DFT results

Task: estimate the PET-OMAD-S (machine-learned potential) result for monoclinic Zn7CdS4Se3Te in No. 6.
Answer: B0 64 GPa

Q: What does DFT-LDA give for tetragonal Nb2Cr2CN in No. 99?
A: The B0 is 315 GPa.

Q: What does GGA-PBEsol give for trigonal TaNbC in No. 156?
A: The B0 is 254 GPa.

Task: estimate the PET-OMat-S (machine-learned potential) result for rhombohedral GeSn2N4 in No. 160.
Answer: B0 167 GPa

As measured, ZnSiP2 (I-42d) has a bulk modulus of 97.5 GPa (powder).
Task: estimate the DFT-LDA result for chalcopyrite ZnSiP2.
Answer: B0 99 GPa

Task: estimate the GGA-PBEsol result for Li4TaBiV2O12 in R3.
Answer: B0 106 GPa

Task: estimate the Stillinger-Weber (force field) result for Zn4Cd4S4Se3Te in Pm.
Answer: B0 69 GPa

Task: estimate the PET-OMat-S (machine-learned potential) result for TaNiAl2 in I-4m2.
Answer: B0 145 GPa